Computed values

At the SevenNet-0 (machine-learned potential) level, YCe2O3 (#164) shows a mean atomic volume of 15.0 Å³ per atom.
According to DFT-PBEsol, PtSb (#194) (started as wurtzite) has a mean atomic volume of 24.3 Å³ per atom.
At the rev-vdW-DF2 level, N2OCl (R-3m) shows a mean atomic volume of 13.2 Å³ per atom.
At the PBE+D3(BJ) level, AlB7As8 (Imm2) shows a mean atomic volume of 18.4 Å³ per atom.
At the r²SCAN+D3(BJ) level, Al (#229) shows a mean atomic volume of 15.8 Å³ per atom. Experimentally, Al (Fm-3m) has a volume of 16.60 Å³/atom (diffraction).
At the PET-MAD-S 1.6 (machine-learned potential) level, Au2Na2TeSe (#99) (at 0.5 GPa) shows a mean atomic volume of 23.3 Å³ per atom.
At the PET-MAD-S 1.6 (machine-learned potential) level, Zn2Ta (#194) shows a mean atomic volume of 14.5 Å³ per atom.
According to MEAM (force field), Ni2Fe3Mn3 (#99) has a mean atomic volume of 11.9 Å³ per atom.
According to RPBE, NbTaO4 (#14) has a mean atomic volume of 12.2 Å³ per atom.
According to DFT-PBE, SnPbAu4P4 (#38) (at 2 GPa) has a mean atomic volume of 20.9 Å³ per atom.
At the SevenNet-l3i5 (machine-learned potential) level, Ga2MnTi (#65) shows a mean atomic volume of 14.4 Å³ per atom.
According to PET-OMAD-S (machine-learned potential), GaAl4YN6 (#156) has a mean atomic volume of 11.7 Å³ per atom.